Computed values

Ga2AsBi (I-42d) | SOGGA | theoretical E_gap 0.0 eV
Sr2AuO2Br (R-3m) | HSE06 hybrid DFT | theoretical E_gap 3.8 eV
HGaO2 (Cmc2_1) | MN15 | theoretical E_gap 7.2 eV [experimental value: HGaO2 (Pnma): band gap 4.9 eV (nanostructure, UV-vis absorption)]
WIr4Al3 (P4/mmm) | DFT-LDA | theoretical E_gap 0.0 eV
HfAuCuAl (F-43m) | HISS | theoretical E_gap 0.0 eV
ZrSnS4 (P-3m1), 1 + 1 superlattice | HSE06+D3(BJ) | theoretical E_gap 1.8 eV
NbAl2Mn3 (P4/mmm), in the unit cell of HfAl2Mn3 | HSE06 hybrid DFT | theoretical E_gap 0.0 eV
SrAgSCl (P4/nmm) | HSE06 hybrid DFT | theoretical E_gap 2.2 eV